Computed values

## ordered In0.5Ga0.5Se (space group R3m)
LDA results
atomic volume: 25.3 Å³ per atom

## beta-GaS (space group P63/mmc), neutral S-on-Ga antisite, 32-atom cell
PBE+D3 results
calculated widest band gap in the vicinity of the Fermi level: 0.993 eV
calculated energy of the lowest unoccupied state relative to the highest occupied state: 0.246 eV
observed: undoped GaS (beta polytype, hexagonal, P63/mmc): band gap 2.53 eV (300 K, photomodulated reflectance)

## NaAg3I4 (space group P-43m)
PET-OMAD-S (machine-learned potential) results
atomic volume: 35.9 Å³ per atom

## Ba2ScCAs(11-20) surface (space group P-6m2), thickness t = 8.3 Å
PBE results
electronic density of states near the Fermi level (within about 0.2 eV): 0.771 states/eV per atom

## ordered Mg0.125Cd0.375Zn0.5O (space group Cm), neutral Zn vacancy defect (site 1 of 3), calculated in a cell of 32 atoms
HSE06+D3(BJ)-ATM results
calculated widest band gap in the vicinity of the Fermi level: 1.271 eV
calculated energy of the lowest unoccupied state relative to the highest occupied state: 0.177 eV
net spin magnetisation per cell: 2 μB
largest on-site spin moment: 0.509 μB

## Ti2Ag (space group I4/mmm), neutral N interstitial, 27-atom supercell at +2% (001) epitaxial strain
LDA results
electronic density of states near the Fermi level (within about 0.4 eV): 0.715 states/eV per atom

## Pt2GeSi (space group Pmn21), (100) surface, 7.3 Å film
PBEsol results
mean NN distance: 2.408 angstrom
z_max − z_min of the slab's atomic positions: 5.811 angstrom
minimum distance between any two atoms: 2.346 angstrom

## Cs2Ag2TiTe4 (space group P42/mcm)
r2SCAN results
cell length a: 6.553 angstrom
cell parameter along the c axis: 15.30 angstrom
D_calc: 5.256 g cm⁻³
mean NN distance: 2.968 angstrom
average nearest-neighbor distance around Cs (CN = 18): 4.299 angstrom